* layered lithium chromium oxide: DFT-PBEsol (remark: not the ground state; without LO-TO splitting) highest phonon wavenumber at q = 0 (without LO–TO splitting) 566 cm-1; vs experiment: highest zone-centre phonon 589 cm⁻¹ (powder, Raman scattering at ambient conditions)
* CrMoS4Cl (No. 129): r²SCAN+rVV10 (remark: without LO-TO splitting) highest phonon wavenumber at q = 0 (without LO–TO splitting) 500 cm-1
* YSn2 (No. 141): PET-OMat-S (machine-learned potential) (remark: without LO-TO splitting) highest phonon wavenumber at q = 0 (without LO–TO splitting) 159 cm-1
* Cu2CdO4 (No. 88): MACE-MPA-0 (machine-learned potential) (remark: without LO-TO splitting) highest phonon wavenumber at q = 0 (without LO–TO splitting) 554 cm-1
* Nb2Se5 (No. 51): MACE-MPA-0 (machine-learned potential) (remark: without LO-TO splitting) highest phonon wavenumber at q = 0 (without LO–TO splitting) 197 cm-1
* Pd2CuSn4 (No. 166): DFT-PBEsol (remark: without LO-TO splitting) highest phonon wavenumber at q = 0 (without LO–TO splitting) 223 cm-1
* C18H10S2 (No. 14): rVV10 (remark: without LO-TO splitting) highest phonon wavenumber at q = 0 (without LO–TO splitting) 3119 cm-1
* AgSeO3 (P21/m): SevenNet-0 (machine-learned potential) (remark: without LO-TO splitting) highest phonon wavenumber at q = 0 (without LO–TO splitting) 762 cm-1